According to PET-MAD-S 1.6 (machine-learned potential), Au₄Pb₂P₃Sb in Cm, monoclinic (+2% uniaxial strain along [100]) has an energy relative to the unstrained structure of 3.149 meV/atom and a uniaxial stress (tension positive) of 2.106 GPa.

At the mBJ level, chalcopyrite CuInSe₂ in I4̄2d, tetragonal shows a theoretical Eg (direct) of 0.422 eV. Experiment gives it a band gap of 1.04 eV (chalcopyrite).

According to PBE+D3(BJ), LiInSe₂ in P3m1, trigonal (remark: doubtful: the gap is so narrow that the bands may be inverted) has a harmonic mean of the directional hole effective masses of 0.394 m_0.

At the DFT (PBE) level, HfZrO₄ in I4₁/a, tetragonal (+1.5% uniaxial strain along [001]) shows a volume per atom of 11.6 Å3/atom.

At the HSE06@PBE level, Li₂TaNbO₆ in R3, rhombohedral shows a theoretical energy gap of 5.46 eV.

At the DFT (PBEsol) level, Al4P2AsSb in Pmm2 shows a minimum optical phonon frequency ω_min at the Γ point (imaginary modes negative) of 67.72 cm^-1.

At the DFT (PBEsol) level, TaMnB₄ in P6₃mc, hexagonal (spins ferromagnetic) shows a unit-cell parameter a of 2.994 Å, a length of lattice vector c of 13.39 Å, a D_calc of 8.917 g/cm3 and a mean nearest-neighbor separation of 1.907 Å.

At the DFT (PBE) level, cubic perovskite CsCdF₃ in Pm3̄m, cubic shows a volume per atom of 18.9 Å3/atom.

At the DFT (PBEsol) level, HfZrN₂ in P4/mmm, tetragonal (-1% biaxial strain in the (001) plane) shows a strain perpendicular to the (001) plane of 0.416 %.

According to GLLB-SC, cubic SrTiO₃ (+2.4% uniaxial strain along [111], other dimensions held) has a theoretical energy gap of 3.89 eV. When unstrained SrTiO3 (cubic perovskite, Pm-3m) is measured, the band gap is 3.3 eV (indirect, approximate).

At the revPBE level, Ni₃AgCu₂Bi₂ in Pmm2, orthorhombic shows a DOS within ~0.2 eV of EF of 0.665 states/eV per atom.

At the r2SCAN meta-GGA level, Sr₃Ti₂SnO₉ in P4/mmm, tetragonal shows a theoretical energy gap of 2.24 eV.

At the DFT (PBEsol) level, MnN in Fm3̄m, cubic (remark: not the ground state) shows a volume per atom of 8.3 Å3/atom.

According to HSE06 hybrid DFT, an ultrathin sheet of Si₂AsP (remark: doubtful) has an EA of 3.66 eV.

At the PW91 level, Cd4SSe2Te in P3m1 (P3m1 order with 20% unlike pairs) (remark: doubtful: it includes the strain energy of another functional's geometry) shows a configurational energy relative to the ordered P3m1 structure containing 40% unlike pairs of 0.284 meV/atom.

At the BLYP level, Sr₂TiNbO₆ in I4/m, tetragonal (+3% biaxial strain in the (001) plane) shows a volume per atom of 13.7 Å3/atom.

At the PET-OMat-S (machine-learned potential) level, TiCrCSi in R3m, rhombohedral shows an elastic tensor component C44 of 13.75 GPa, a ν_VRH of 0.409, a polycrystalline P-wave velocity of 6.448 km s⁻¹, a vt (polycrystal) of 2.533 km s⁻¹ and a θD^el of 374.0 K.

According to DFT (PBEsol), HfZr₃Se₈ in Cmmm, orthorhombic has a volume per atom of 22.5 Å3/atom.

At the PBE+D3 level, Ga₂AlAs₂Sb in Cm, monoclinic (remark: doubtful: it includes the strain energy of another functional's geometry) shows an E_form of -0.30 eV/atom.

According to DFT (PBE), Ru2SnSi in P-6m2 has a DOS within ~0.4 eV of EF of 1.112 states/eV per atom.

At the DFT-LDA level, In₄PN₃ in P4̄3m, cubic shows an E_form of -0.03 eV/atom.

According to DFT (PBE), rhombohedral KNbO₃ in R3m, rhombohedral has a volume per atom of 13.4 Å3/atom. In the lab, KNbO3 (P4mm) shows a volume of 12.98 Å³/atom (diffraction).

According to DFT (PBE), α-TiO (-2% biaxial strain in the (001) plane) has a unit-cell parameter a of 9.145 Å, a lattice parameter b of 4.085 Å, a length of lattice vector c of 5.933 Å, a D_calc of 5.009 g/cm3, a mean nearest-neighbor separation of 2.029 Å and a shortest O nearest-neighbour distance of 2.000 Å. Experimentally, TiO (C2/m) has a = 9.342 Å (polycrystal, powder XRD, on the paper's own axes). Experimentally, unstrained TiO (α, monoclinic, C2/m) has a density of 4.93 g/cm³ (theoretical density).

At the HSE06@PBE level, InAlBN₃ in P3m1, trigonal shows a theoretical Eg (direct) of 1.149 eV.